{"formula": "cotunnite-type barium difluoride", "experiment": "BaF2 (Fm-3m): smallest direct gap = 11.0 eV (far-UV reflectance)", "xc": "HSE06", "calculated Eg^dir [eV]": 9.14}
{"formula": "monoclinic Ba₂GaGeP", "sg": "P2₁/m", "xc": "HSE06", "calculated Eg^dir [eV]": 0.66, "calculated Eg^SOC [eV]": 0.38}
{"formula": "monoclinic Hg₂CdSe₃", "sg": "Cc", "xc": "r2SCANh", "calculated Eg^dir [eV]": 0.37, "mass density [g/cc]": 7.14, "energy above the convex hull of competing phases [meV atom⁻¹]": 4}
{"formula": "Sr2BeP2", "sg": "Cmc21", "xc": "HSE06", "calculated Eg^dir [eV]": 1.31, "calculated Eg^SOC [eV]": 0.25, "mass density [g/cc]": 3.32, "energy above the convex hull of competing phases [meV atom⁻¹]": 48}
{"formula": "monoclinic BaP₃", "sg": "C2/m", "xc": "HSE06", "calculated Eg^dir [eV]": 1.33, "calculated Eg^SOC [eV]": 1.20}
{"formula": "La3Ga5O12", "sg": "Ia-3d", "xc": "HSE06", "calculated Eg^dir [eV]": 4.77, "calculated Eg^SOC [eV]": 4.76, "mass density [g/cc]": 6.28, "energy above the convex hull of competing phases [meV atom⁻¹]": -10}
{"formula": "rhombohedral calcium carbodiimide (CaCN₂)", "sg": "R-3m", "xc": "HSE06", "calculated Eg^dir [eV]": 5.67}
{"formula": "trigonal SrGeTeO₆", "sg": "P312", "xc": "HSE06", "calculated Eg^dir [eV]": 5.43, "mass density [g/cc]": 5.25, "energy above the convex hull of competing phases [meV atom⁻¹]": -64}
{"formula": "cubic double perovskite strontium aluminum niobate", "xc": "HSE06", "calculated Eg^dir [eV]": 4.53, "calculated Eg^SOC [eV]": 4.49}
{"formula": "Li2CoW2O8", "sg": "P-1", "experiment": "optical gap = 2.69 eV (powder, UV-visible spectroscopy)", "xc": "r2SCAN+U", "calculated Eg^dir [eV]": 3.29}
{"formula": "hexagonal BaAgP", "sg": "P6₃/mmc", "xc": "HSE06", "calculated Eg^dir [eV]": 1.10}
{"formula": "tetragonal CuCd₂GaSe₄", "sg": "I-42m", "xc": "r2SCAN+rVV10", "calculated Eg^dir [eV]": 0.56}
{"formula": "orthorhombic Pb₃O₂Br₂", "sg": "Pnma", "xc": "HSE06", "calculated Eg^dir [eV]": 3.24}
{"formula": "monoclinic SrSiN₂", "sg": "P2₁/c", "experiment": "optical gap = 4.2 eV (roughly, at an unstated temperature), band gap = 4.2 eV (powder, diffuse reflectance)", "xc": "HSE06", "calculated Eg^dir [eV]": 4.20, "calculated Eg^SOC [eV]": 4.07}
{"formula": "Sr4RuO6", "sg": "R-3c", "xc": "HSE06", "calculated Eg^dir [eV]": 1.94}
{"formula": "rhombohedral InGeTe₃", "sg": "R-3", "xc": "HSE06", "calculated Eg^dir [eV]": 1.28, "calculated Eg^SOC [eV]": 0.95}
{"formula": "orthorhombic BaSnO₂", "sg": "Pbcm", "xc": "r2SCANh", "calculated Eg^dir [eV]": 1.41, "mass density [g/cc]": 6.00}
{"formula": "KZn4SbO7", "sg": "P63mc", "xc": "HSE06", "calculated Eg^dir [eV]": 2.88}
{"formula": "NaSrHfNbO6", "sg": "F-43m", "xc": "HSE06", "calculated Eg^dir [eV]": 4.00, "calculated Eg^SOC [eV]": 3.95}
{"formula": "rhombohedral Bi₃ScS₆", "sg": "R-3", "xc": "HSE06", "calculated Eg^dir [eV]": 2.36}
{"formula": "Ce4Si3S12", "sg": "R3c", "experiment": "band gap = 2.38 eV (trigonal)", "xc": "HSE06", "calculated Eg^dir [eV]": 3.00}
{"formula": "trigonal Cd₂AlSbSe₂", "sg": "P3m1", "xc": "r2SCAN+rVV10", "calculated Eg^dir [eV]": 0.68}
{"formula": "monoclinic Hg₃O(AsO₄)", "sg": "P2₁/c", "xc": "HSE06", "calculated Eg^dir [eV]": 2.68, "calculated Eg^SOC [eV]": 2.63}
{"formula": "trigonal SrTiTeO₆", "sg": "P312", "xc": "HSE06", "calculated Eg^dir [eV]": 4.49}